Q: What does HSE06 give for zinc-blende BeS (biaxially strained by +2% in the (001) plane, cell otherwise fixed)?
A: The average nearest-neighbor distance is 2.129 angstrom, the minimum first-shell coordination distance d_min of S is 2.129 angstrom and the maximum first-shell bond length around sulfur is 2.129 angstrom.

When C14H10N4O4 (P-1) is measured, a = 3.684, b = 7.582, c = 12.451 Å (single crystal, 298 K, single-crystal X-ray diffraction, on the paper's own axes).
Task: estimate the HSE06+D3 result for C14H10N4O4 (space group P-1).
Answer: cell parameter a 3.743 angstrom, cell length b 7.562 angstrom, unit cell dimension c 12.27 angstrom, volumetric mass density 1.471 g/cc, average nearest-neighbor distance 1.137 angstrom and minimum first-shell coordination distance d_min of N 1.154 angstrom

Q: What does PET-MAD-S 1.6 (machine-learned potential) give for ordered Ta0.5Nb0.5As0.5Sb0.5 (space group Cm, monoclinic)?
A: The heat of formation is -0.38 eV per atom.

When C14H12N2O4 (P-1) is measured, a = 3.804, b = 8.874, c = 9.876 Å (single crystal, 150 K, single-crystal diffraction, on the paper's own axes).
Task: estimate the r2SCAN+D3(BJ) result for C14H12N2O4 (space group P-1, triclinic).
Answer: cell parameter a 3.762 angstrom, cell length b 8.804 angstrom, unit cell dimension c 9.610 angstrom, volumetric mass density 1.543 g/cc and average nearest-neighbor distance 1.133 angstrom